Calculated properties

A free-standing 2D crystal of Mo3S4Se2 was studied in LDA, where its calculated smallest direct gap equals 1.785 eV. Within r²SCAN+D3(BJ), β-mercury(I) molybdate [P21/c, No. 14] (+2.4% [001] uniaxial strain, lateral dimensions fixed) is found to have a calculated smallest direct gap of 2.219 eV. HfSnSiGeO8 [Cm, No. 8] was studied in GGA-PBEsol, where its calculated smallest direct gap equals 2.716 eV. As measured, GaP0.5As0.5 (alloy, F-43m) has a smallest direct gap of 2.04 eV (polycrystal, 1e+17 carriers per cm³, 300 K, electroreflectance). Within GW (G0W0@PBE), CuAu-ordered GaP0.5As0.5 (+0.5% [001] uniaxial strain) is found to have a calculated smallest direct gap of 1.638 eV. Experimentally, Si3N4 (Fd-3m) has a band gap of 4.85 eV (powder, soft X-ray emission and absorption). willemite-II trisilicon tetranitride was studied in GGA-PBE, where its calculated smallest direct gap equals 4.213 eV. ZrTi3O8 [C222] (+0.5% uniaxial strain along [010]) was studied in PBEsol+U, where its calculated smallest direct gap equals 2.600 eV. SrAl2ZrO6 [Imm2, No. 44] (+1.6% (001) biaxial strain, out-of-plane dimension fixed) was studied in GGA-PBE, where its calculated smallest direct gap equals 3.514 eV. Measurements on unstrained SiO2 (P42/mnm) find an optical gap of 8.75 eV (single crystal, 290 K, optical absorption threshold). orthorhombic tridymite (silicon(IV) oxide) [C2221, No. 20] (biaxially strained by +1.5% in the (001) plane) was studied in HSE06@PBE, where its calculated smallest direct gap equals 7.358 eV. In the lab, MgZn2O3 (alloy, P63mc) shows a band gap of 3.99 eV (film, optical transmission). MgZn2O3 [P-3m1, No. 164] (+4.5% (0001) biaxial strain, out-of-plane dimension fixed) was studied in GGA-PBE, where its calculated smallest direct gap equals 1.527 eV. WMoSe2Te2 [P-6m2, No. 187] was studied in HSE06@PBE (remark: doubtful: the step to a band edge, which was taken from another method's bands, may not hold here), where its calculated smallest direct gap equals 1.314 eV. Within GGA-PBEsol, ordered Sn0.2Si0.3Ge0.5 [I-4m2, No. 119] (remark: doubtful: the gap is so narrow that the bands may be crossed or inverted) is found to have a calculated smallest direct gap of 0.038 eV. Within GGA-PBEsol, cubic perovskite cesium tribromogermanate is found to have a calculated smallest direct gap of 0.378 eV. Measurements on unstrained CdSe (hexagonal, P63mc) find a band gap of 1.74 eV. CdSe [P63mc] (on the lattice of CdS) was studied in HSE06@PBE, where its calculated smallest direct gap equals 1.800 eV. Ge2SiN4 [P21/m, No. 11] (biaxially strained by -2.4% in the (010) plane) was studied in PBE0@PBE, where its calculated smallest direct gap equals 5.265 eV. Within HSEsol, SiGe [Pmma] (-2% biaxial strain in the (100) plane) is found to have a calculated smallest direct gap of 0.712 eV. InGa2Al3N6 [Cm, No. 8] (biaxially strained by -1.2% in the (010) plane) was studied in GGA-PBE, where its calculated smallest direct gap equals 2.155 eV. Within HSE06, NaLi2Bi3S6 [C2/m, No. 12] (biaxially strained by +3% in the (010) plane) is found to have a calculated smallest direct gap of 2.170 eV. Experiment gives CaO (Fm-3m) a smallest direct gap of 6.88 eV (NaCl type, single crystal, 2 K, direct gap at X point). Within GW (G0W0@PBE), lime (CaO) is found to have a calculated smallest direct gap of 6.362 eV. Within HSE06, defect chalcopyrite CdAl2Te4 [I-4, No. 82] (biaxially strained by -1.5% in the (001) plane) is found to have a calculated smallest direct gap of 2.776 eV. Within HSE06@PBE, SnGe2Si3N8 [Pm, No. 6] (biaxially strained by -2.4% in the (001) plane) is found to have a calculated smallest direct gap of 3.910 eV. In the lab, unstrained In0.75Ga0.25As (alloy, F-43m) shows a band gap of 0.57 eV (13 K, photoluminescence). ordered In0.75Ga0.25As [P-43m, No. 215] (+1.6% [111] uniaxial strain) was studied in HSE06, where its calculated smallest direct gap equals 0.229 eV. ordered Ga0.5Al0.5N [P3m1, No. 156] was studied in HSE06@PBE, where its calculated smallest direct gap equals 3.749 eV. Experimentally, Cs2SnCl6 (Fm-3m) has a band gap of 3.9 eV (vacancy-ordered double perovskite). vacancy-ordered double perovskite cesium chlorostannate was studied in HSEsol, where its calculated smallest direct gap equals 3.906 eV. Within PBE0@PBE, alpha-caesium lead triiodide is found to have a calculated smallest direct gap of 2.615 eV.